DFT results

At the DFT-HSE06 level, LaHS₂ in P2₁/m, no. 11 (-2% uniaxial strain parallel to [100]) shows a lattice constant a of 5.443 Å, a lattice constant b of 4.534 Å, a lattice constant c of 7.603 Å, a density of 3.804 g/cm³, a mean distance to the nearest neighbour of 2.097 Å and a shortest distance from H to its first shell of neighbours of 1.341 Å.
At the DFT-r2SCAN level, Mg3YPd4 in P4/mmm shows a lattice constant a of 4.659 Å, a lattice constant c of 6.377 Å, a density of 7.046 g/cm³ and a mean distance to the nearest neighbour of 2.795 Å.
In experiments on SiC (trigonal), the density is 3217 kg/m³ (293 K). At the r2SCAN+D3(BJ) level, SiC in Cmmm, no. 65 shows a lattice constant a of 3.792 Å, a lattice constant b of 9.625 Å, a lattice constant c of 3.141 Å, a density of 2.323 g/cm³, a mean distance to the nearest neighbour of 1.620 Å and a shortest distance from C to its first shell of neighbours of 1.369 Å.
According to DFT-r2SCAN, Cd5HgSe4Te2 in P3m1 (+3% uniaxial strain along [11-20]) has a lattice constant a of 4.428 Å, a lattice constant c of 21.62 Å, a density of 5.904 g/cm³, a mean distance to the nearest neighbour of 2.687 Å, a shortest distance from Cd to its first shell of neighbours of 2.658 Å and a longest distance from Cd to its first shell of neighbours of 2.842 Å.
According to DFT-PBEsol, InAl2PAs2 in Imm2 (at 2 GPa) has a lattice constant a of 4.028 Å, a lattice constant b of 12.03 Å, a lattice constant c of 5.686 Å, a density of 4.215 g/cm³, a mean distance to the nearest neighbour of 2.402 Å and a shortest distance from In to its first shell of neighbours of 2.519 Å.
At the DFT-r2SCAN level, Ti₃MoGa₂ in P4/mmm, no. 123 shows a lattice constant a of 3.221 Å, a lattice constant c of 9.098 Å, a density of 6.667 g/cm³ and a mean distance to the nearest neighbour of 2.723 Å.
According to DFT-HSE06, Sc₂In₂AlN₅ in R3̄m, no. 166 has a lattice constant a of 3.169 Å, a lattice constant c of 38.48 Å, a density of 6.201 g/cm³ and a mean distance to the nearest neighbour of 2.217 Å.
At the DFT-r2SCAN level, ordered In₀.₅Al₀.₅N in Pmn2₁, no. 31 (+0.8% uniaxial strain parallel to [010]) shows a lattice constant a of 3.286 Å, a lattice constant b of 5.908 Å, a lattice constant c of 5.269 Å, a density of 5.513 g/cm³, a mean distance to the nearest neighbour of 1.949 Å and a shortest distance from N to its first shell of neighbours of 1.870 Å.
When La3InN (Pm-3m) is measured, a = 5.128 Å (diffraction) and the density is 6.821 g/cm³ (cubic, calculated from X-ray lattice parameter). According to DFT-PBEsol, inverse perovskite La₃InN has a lattice constant a of 5.064 Å, a density of 6.976 g/cm³, a mean distance to the nearest neighbour of 2.742 Å and a mean distance from La to its 2 nearest neighbours of 2.532 Å.
At the DFT-PBEsol level, GaAl₂B₂N₅ in R3m, no. 160 ((0001)-plane biaxial strain: -2.25%) shows a lattice constant a of 2.852 Å, a lattice constant c of 36.16 Å, a density of 4.213 g/cm³, a mean distance to the nearest neighbour of 1.677 Å, a shortest distance from N to its first shell of neighbours of 1.503 Å and a longest distance from N to its first shell of neighbours of 1.928 Å.
When Zn2SiO4 (I-42d) is measured, a = 7.007, c = 6.464 Å (diffraction structure refinement). When Zn2SiO4 (rhombohedral, R-3) is measured, the density is 4.2 g/cm³. According to DFT-r2SCAN, Zn₂SiO₄ in I4̄2d, no. 122 has a lattice constant a of 7.012 Å, a lattice constant c of 6.442 Å, a density of 4.673 g/cm³ and a mean distance to the nearest neighbour of 1.730 Å.
At the DFT-r2SCAN level, RbAg₃Te₂ in P3̄m1, no. 164 ((0001)-plane biaxial strain: +0.8%) shows a lattice constant a of 5.962 Å, a lattice constant c of 7.152 Å, a density of 5.009 g/cm³, a mean distance to the nearest neighbour of 2.860 Å, a shortest distance from Rb to its first shell of neighbours of 3.764 Å and a longest distance from Rb to its first shell of neighbours of 3.764 Å.